## rock-salt strontium telluride in Fm-3m, no. 225
PBEsol results
average volume per atom: 36 Å3/atom

## orthorhombic CoNiGeSi in Pmn21, no. 31, (001) in-plane biaxial strain of -3.6%
LDA results
density of states within about 0.2 eV of the Fermi energy: 0.368 states/eV per atom
strain energy: 33.37 meV/atom
average in-plane stress (tensile positive): -12.77 GPa

## monoclinic SnSi5 in C2/m, no. 12
PBEsol results
E_form: 0.1 eV per atom

## orthorhombic Ni4ZnO5 in Immm, no. 71, (001) biaxial strain, ε∥ = -2.25%, ε⊥ = 0
PBEsol results
remark: doubtful
calculated band gap Eg: 0.0 eV

## RuNi in P3m1
PBEsol results
mass density: 11.00 g cm⁻³
mean nearest-neighbor separation: 2.511 angstrom
cell parameter a: 2.623 angstrom
cell length c: 16.19 angstrom
average distance from the Ni site to its 12 nearest neighbors: 2.568 angstrom

## 2H delafossite copper indium oxide, (0001) in-plane biaxial strain of -3%
PBEsol results
average volume per atom: 13 Å3/atom
measured: unstrained CuInO2 (R-3m): volume = 13.60 Å³/atom (diffraction)

## orthorhombic ordered HfSe0.5S0.5 in Imm2, no. 44
r2SCAN results
average volume per atom: 18 Å3/atom

## wolframite nickel(II) tungstate, under uniaxial strain of +3% in the [100] direction, other dimensions fixed
SevenNet-l3i5 (machine-learned potential) results
remark: not the ground state
strain energy: 5.735 meV/atom
uniaxial tensile stress (negative in compression): 5.352 GPa

## cubic Si4GeC3 in P-43m, no. 215, (001) in-plane biaxial strain of -3%
PET-MAD-S 1.6 (machine-learned potential) results
strain energy: 24.60 meV/atom
average in-plane stress (tensile positive): -10.83 GPa

## wurtzite GaN in P63mc
PET-MAD-S 1.6+D3(BJ) (machine-learned potential) results
bulk elastic modulus: 193 GPa
measured: bulk modulus = 210 GPa (wurtzite, Brillouin scattering)

## orthorhombic TiSi2O6 in C222, no. 21
WC results
calculated lowest direct band-gap energy E_dir: 4.278 eV

## Sm2Fe17B3 in R-3m
PBE results
cell parameter a: 8.772 angstrom
cell length c: 12.49 angstrom

## monoclinic Au3InSb in P2/m, no. 10, uniaxially strained by +3% along [001]
PBEsol results
remark: doubtful
maximum distance from In to its first-shell neighbors: 3.450 angstrom

## 2H-silver gallium oxide
HSE06@PBE results
calculated lowest direct band-gap energy E_dir: 3.200 eV
measured: AgGaO2 (Pna21): band gap = 2.2 eV (powder)

## monoclinic LuSbAs in C2, no. 5
PBEsol results
shortest As–neighbor distance in the first coordination shell: 2.656 angstrom
maximum distance from As to its first-shell neighbors: 3.215 angstrom

## orthorhombic InCuO in Aem2, no. 39, uniaxially strained by -1% along [100]
PBEsol results
cell parameter a: 10.35 angstrom
unit-cell parameter b: 6.347 angstrom
cell length c: 6.030 angstrom
mass density: 6.517 g cm⁻³
mean nearest-neighbor separation: 1.985 angstrom
shortest In–neighbor distance in the first coordination shell: 2.102 angstrom